[BEEF-vdW] Ga5 Mn1 Zr1 (No. 123), neutral V_Ga (12-fold site), 28-atom simulation cell: density of states within about 0.4 eV of the Fermi level = 0.453 states/eV per atom, spin polarisation near the Fermi level = -26.51 %, net spin moment of the cell = 7.668 μB, largest spin moment on one atom = 2.193 μB
[MACE-MPA-0 (machine-learned potential)] Ag2 Al1 In1 Sc4 (No. 166), neutral Ag_Sc (next to 4 Ag, 3 Al, 1 In and 6 Sc), relative to the pure elements, supercell of 32 atoms: formation energy = 0.79 eV
[BEEF-vdW] Co2 Fe2 Ni2 Pd1 Pt1 (No. 10): density of states within about 0.4 eV of the Fermi level = 0.904 states/eV per atom, spin polarisation near the Fermi level = -64.28 %, largest spin moment on one atom = 2.805 μB
[SevenNet-l3i5 (machine-learned potential)] Au1 Se4 Y5 (No. 87), (100) face, t_film = 13.6 Å: surface energy = 0.61 J/m2
[HSE06 hybrid DFT] monoclinic Gd₂O₃ (No. 12): theoretical widest gap near the Fermi level = 5.141 eV, theoretical gap between filled and empty levels = 5.141 eV, largest spin moment on one atom = 6.847 μB [experiment: optical gap 5.1 eV (roughly, at an unstated temperature, by electron energy-loss spectroscopy, on a thinned polycrystal)]
[DFT-LDA] Cl4 K1 O1 Ru1 (No. 12): density of states within about 0.4 eV of the Fermi level = 0.744 states/eV per atom, largest spin moment on one atom = 0.000 μB
[r2SCAN meta-GGA] C5 Hf4 Ti1 (No. 87), (100) face, t_film = 10.8 Å: surface energy = 2.59 J/m2
[HSE12s] Ni5 P1 Pt6 (No. 71), (001) face, t_film = 5.7 Å: theoretical band gap = 0.00 eV
[HSE06 hybrid DFT] Al1 Cu1 Se1 Te1 (No. 9), (010) face, t_film = 16.3 Å: mean distance to the nearest neighbour = 2.454 Å, distance between the film's outermost nuclei = 15.33 Å, shortest distance between two atoms = 2.380 Å
[SevenNet-l3i5 (machine-learned potential)] Al8 Fe1 La4 Ni4 Ru3 (No. 121): formation energy = -0.53 eV/atom
[GGA-PBEsol] Fe5PtPdNi3 (Amm2): bulk modulus = 212 GPa
[AM05] Cd6 O8 Sn1 (No. 225): formation energy = -1.22 eV/atom